At the PET-OMat-S (machine-learned potential) level, cubic ScF$_{3}$ shows an atomic volume of 16.8 Å³/atom. Experiment gives it a volume of 16.15 Å³/atom (300 K, diffraction).

At the PBEsol level, BaRhGe3 (I4mm) shows an atomic volume of 20.6 Å³/atom.

According to PET-OMAD-S (machine-learned potential), AgAlSe$_{2}$ (P4$_{2}$/m) has an atomic volume of 27.9 Å³/atom. In experiments on AgAlSe2 (I-42d), the volume is 23.83 Å³/atom (diffraction).

At the rVV10 level, fluorite-type PtGa2 (Fm-3m) (-1% uniaxial strain along [001]) shows an atomic volume of 18.8 Å³/atom. When unstrained PtGa2 (Fm-3m) is measured, the volume is 17.21 Å³/atom (diffraction).